DFT results

Q: What does r²SCAN+rVV10 give for SnGeSeTe (No. 26) ((100) in-plane biaxial strain of +1%)?
A: The lattice constant a is 4.109 Å, the lattice constant b is 4.624 Å, the lattice constant c is 11.91 Å, the density is 5.838 g/cm³, the mean distance to the nearest neighbour is 2.648 Å and the shortest distance from Se to its first shell of neighbours is 2.520 Å.

Q: What does r²SCAN give for ordered Hf0.75Zr0.25O2 (No. 115) (remark: doubtful)?
A: The hole mass (harmonic mean over directions) is 1.237 m_e.

Task: estimate the GGA-PBE result for In2PSb (R3m) (+1.2% uniaxial strain along [1-100]) (remark: doubtful).
Answer: density of states within about 0.2 eV of the Fermi level 0.059 states/eV per atom

Q: What does LDA give for WMo3S8 (Imm2)?
A: The hole mass (harmonic mean over directions) is 0.664 m_e.

Task: estimate the r²SCAN result for caesium hexafluorosilicate (No. 225).
Answer: static dielectric constant 4.9

Experimentally, GeO2 (P42/mnm) has a volume of 9.26 Å³/atom (diffraction).
Q: What does GGA-PBEsol give for tetragonal germanium oxide (initially in the rutile phase)?
A: The volume is 9.8 Å³ per atom.

Task: estimate the r²SCAN+SOC result for TiAg2 (I4/mmm) (at 9 GPa).
Answer: density of states within about 0.2 eV of the Fermi level 0.955 states/eV per atom and mean Fermi velocity 4.074 10⁵ m/s

Task: estimate the GGA-PBEsol result for Cu2Fe2PAs (P4mm).
Answer: formation energy -0.07 eV per atom

Q: What does PBE+D3(BJ) give for As2P5I3 (No. 8)?
A: The density is 4.383 g/cm³, the mean distance to the nearest neighbour is 2.491 Å, the lattice constant a is 14.80 Å, the lattice constant b is 3.418 Å, the lattice constant c is 11.01 Å and the β of the conventional cell is 111.1 °.

Q: What does GLLB-SC give for rhombohedral aluminium carbide (No. 166) ((0001) in-plane biaxial strain of -1.6%)?
A: The electron effective mass is 0.38 electron masses.

Task: estimate the PET-MAD-S 1.6 (machine-learned potential) result for ordered InP0.875As0.125 (No. 146) (-2.4% strain applied along the [0001] axis).
Answer: volume 23.7 Å³ per atom

Task: estimate the GGA-PBEsol result for Pb2RuNbO6 (No. 127).
Answer: magnetic moment 0.09 μB per atom

When AlN (hexagonal, P63mc) is measured, the band gap is 5.9 eV (293 K).
Q: What does HSEsol give for aluminium nitride (No. 187)?
A: The calculated band gap is 1.19 eV.

Task: estimate the GGA-PBEsol result for Sc3In2Al3N8 (No. 12) (sheared by +1.12% between the [100] and [010] axes) (remark: doubtful: the differences between the cells may be largely numerical noise or rounding).
Answer: hole mass (harmonic mean over directions) 0.500 m_e

Task: estimate the GW (G0W0@PBE) result for ordered Si0.5Ge0.5 (No. 166).
Answer: calculated smallest direct gap 1.419 eV

Q: What does LDA give for Hg2Cd2S3Se (No. 156) ((11-20) in-plane biaxial strain of -0.5%) (remark: doubtful: the gap is so narrow that the bands may be crossed or inverted)?
A: The calculated smallest direct gap is 0.033 eV.